DFT results

InGaAsSb (Pmm2); GGA-PBE; volume: 30 Å3/atom
Ge3Si (P-4m2, #115); r²SCAN; volume: 22 Å3/atom
LiTiZr2 (Pmm2), at 6 GPa; DFT-LDA; volume: 18 Å3/atom
AlAsO4 (I-4), -1% uniaxial strain along [001]; GGA-PBEsol; volume: 16 Å3/atom; vs observed: unstrained AlAsO4 (P3121): volume 13.66 Å³/atom (diffraction)
Ba2O9SrTi3 (P4/mmm, #123), [100] axis strained uniaxially by -4.5%; GGA-PBEsol; volume: 12 Å3/atom
LaIr3 (R-3m), at 16 GPa; GGA-PBEsol; volume: 17 Å3/atom
Si (elemental silicon) (C2/m, #12), (001) in-plane biaxial strain of +0.8%; modified Tersoff (force field); volume: 21 Å3/atom; vs observed: unstrained Si (Fd-3m): volume 20.02 Å³/atom (298 K, diffraction)
ZnGeN2 (zinc germanium dinitride) (P-6m2, #187); DFT-LDA; volume: 12 Å3/atom; vs observed: ZnGeN2 (Pna21): volume 11.40 Å³/atom (diffraction)
GaInPSb (Pmm2, #25), (001) in-plane biaxial strain of -1%; GGA-PBEsol; volume: 27 Å3/atom
HfSeTe (P2/m, #10); MACE-MPA-0+D3(BJ) (machine-learned potential); volume: 27 Å3/atom
O8Si3Sn (R3m, #160); revPBE; volume: 20 Å3/atom
SSeZn2 (P-4m2, #115), (001) in-plane biaxial strain of +2%; DFT-LDA; volume: 20 Å3/atom
B1 yttrium monoantimonide; GGA-PBE; volume: 30 Å3/atom; vs observed: volume 29.28 Å³/atom (diffraction)
BaHfO2 (R3m, #160); GGA-PBEsol; volume: 20 Å3/atom
InAlSb2 (R3m), at 8 GPa; SCAN; volume: 28 Å3/atom
Cd4HgMg2Te8Zn (Imm2, #44), (001) in-plane biaxial strain of +1%; CHGNet 0.3.0 (machine-learned potential); volume: 35 Å3/atom